First-principles data

LuAl3O6 (R3, no. 146), V_Al (q = 0) (site 2 of 3), supercell size: 40 atoms | DFT (r2SCAN) | average outward relaxation of the first-neighbor shell around the defect 0.201 Å | largest host-atom relaxation distance 0.305 Å
InGaAl3As5 (Imm2), (100) surface, 8.1 Å film | PBEsol+D3(BJ) | IP 5.03 eV
ZrHg3 (Pm-3m, no. 221), Sn_Zr, substituted fraction x = 1/8 | DFT-PBEsol | substitutional energy 1.07 eV
CoFe, slab model of the (010) surface, slab thickness ca. 10 Å, Miller indices {110} in the underlying cubic lattice, Mn substitution at the outermost Fe positions | DFT-PBEsol | average nearest-neighbor distance ⟨d_NN⟩ 2.389 Å | thickness d from the bottommost to the topmost atom 8.308 Å | nearest-neighbour distance from a substitution site to the rest of the slab 2.423 Å
tungsten disulfide, V_S (q = 0) in a sheet, supercell size: 36 atoms | DFT-PBEsol | IP 5.79 eV
bcc vanadium (110) surface, film 10.5 angstroms in thickness | DFT-PBEsol | DOS near E_F (about ±0.2 eV) 1.613 states/eV per atom
ordered Ge1.5Si1.5N4 (Pm, no. 6), V_Ge (q = 0) (site 2 of 3), supercell size: 42 atoms | DFT-PBE | average outward relaxation of the first-neighbor shell around the defect 0.044 Å | largest host-atom relaxation distance 0.204 Å
rutile (titanium dioxide), (101) facet, film 10.0 angstroms in thickness | DFT-PBE | average nearest-neighbor distance ⟨d_NN⟩ 1.842 Å | geometric slab thickness excluding atomic radii 8.972 Å | shortest nearest-neighbor distance 1.815 Å
ordered Sn0.125Si0.375Ge0.5 (Pmm2, no. 25), C_Ge (next to 2 Si and 2 Sn), substituted fraction x = 1/16 | DFT-PBEsol | length of lattice vector a 3.971 Å | lattice parameter b 7.910 Å | c 5.630 Å | average distance from the dopant site to its 4 nearest neighbors 2.108 Å | change in cell volume per atom -3.814 %
antimony trisulfide (P-3m1, no. 164), isolated sheet, thickness 1 layer | rev-vdW-DF2 | electron affinity χ 5.28 eV
L12 Ni3Pd (Pm-3m), (111) surface, 6.3 Å film | DFT (r2SCAN) | work function φ 4.74 eV
Sn8Ge4PbSi3 (P3m1, no. 156) | PET-OMAD-S (machine-learned potential) | average volume per atom 28.9 Å^3/atom
Cu3Au-type HfRh3 | vdW-DF-cx | DOS near E_F (about ±0.4 eV) 0.916 states/eV per atom
FeCoPdNi (Pmmm, no. 47) | DFT-PBEsol | DOS near E_F (about ±0.4 eV) 0.795 states/eV per atom | spin polarisation near the Fermi level -56.67 % | max. atomic spin moment m_s 2.895 μ_B
bismuth antimonide (11-20) surface (R3m, no. 160), film 11.2 angstroms in thickness | HSE06@PBE (remark: doubtful: the step to a band edge, which was taken from another method's bands, may not hold here) | electron affinity χ 4.17 eV
ordered FeGe0.5Si0.5 (Pmn2_1, no. 31) | DFT-PBEsol | average volume per atom 12.4 Å^3/atom
ordered HfNCl0.5Br0.5 (R3m, no. 160), isolated sheet, thickness 1 layer | DFT (LDA) | cleavage energy E_cl 0.21 J m-2
SnSb2Te4 (R-3m, no. 166) | rev-vdW-DF2 | length of lattice vector a 4.367 Å | c 41.44 Å; vs lab value: a = 4.296, c = 41.542 Å (powder X-ray diffraction at room temperature)
Sn3GeSi8 (C2) | PET-OMAD-S (machine-learned potential) | longitudinal wave velocity of the polycrystalline aggregate 5.503 km s⁻¹ | transverse sound velocity v_t of the polycrystalline aggregate 3.039 km s⁻¹ | Debye temperature from elastic constants 352.3 K
NbSiC2 (P6_3mc, no. 186), H_i (q = 0), 32 atoms per supercell, pure elements as reference | DFT (r2SCAN) (remark: doubtful: it includes the strain energy of another functional's geometry) | E_form -0.16 eV
Co2NiSi6 (C2/m, no. 12), Ge_Si (next to 4 Co), substituted fraction x = 1/24 | DFT (r2SCAN) | DOS near E_F (about ±0.4 eV) 0.217 states/eV per atom
ordered Ta0.5Nb0.5Ga3 (C2/m, no. 12), V_Ga (q = 0) (next to 8 Ga, 1 Nb and 3 Ta), supercell size: 24 atoms | DFT-PBE | average outward relaxation of the first-neighbor shell around the defect -0.083 Å | largest host-atom relaxation distance 0.184 Å
NiAs-type zirconium monotelluride (10-10) surface (P6_3/mmc, no. 194), film 6.4 angstroms in thickness | DFT-PBEsol | work function φ 3.77 eV
ZnGeAs2 (R3m), (11-20) surface, 8.0 Å film | DFT-PBEsol | average nearest-neighbor distance ⟨d_NN⟩ 2.394 Å | geometric slab thickness excluding atomic radii 6.938 Å | shortest nearest-neighbor distance 2.337 Å
alpha-ThSi2-type strontium disilicide (100) surface, film 6.6 angstroms in thickness | optB88-vdW | work function φ 3.75 eV
LaCo2C2 (I4/mmm, no. 139), V_La (q = 0), 25 atoms per supercell, pure elements as reference | DFT (r2SCAN) (remark: doubtful: it includes the strain energy of another functional's geometry) | E_form 1.57 eV
ordered In0.5Ga0.5S (R3m, no. 160), isolated sheet, 2-layer-thick film | PBE+D3(BJ) | harmonic mean of the directional hole effective masses 3.587 m_0
NbAl12 (Im-3), (001) surface, 7.6 Å film | optB88-vdW (remark: doubtful: it includes the strain energy of another functional's geometry) | surface formation energy 1.02 J m-2
Si3GeN4O2 (P1) | DFT-PBE | mass per unit volume 3.216 g/cm³ | average nearest-neighbor distance ⟨d_NN⟩ 1.692 Å | length of lattice vector a 4.961 Å | lattice parameter b 5.332 Å | c 5.345 Å | mean bond length at the Ge site for 4-fold coordination 1.824 Å
CuAu-ordered In0.5Al0.5As | HSE06@PBE | computed widest gap in the density of states around E_F 1.378 eV | computed energy gap between occupied and unoccupied states 1.378 eV
magnesium oxide | DFT (LDA) | computed minimum vertical band gap 4.416 eV; vs lab value: band gap 7.7 eV (rock salt)
gallium selenide, Ga_Se (q = 0) in a sheet, supercell size: 36 atoms | DFT-PBEsol | thickness d from the bottommost to the topmost atom 4.894 Å | average outward relaxation of the first-neighbor shell around the defect 0.135 Å | largest host-atom relaxation distance 0.166 Å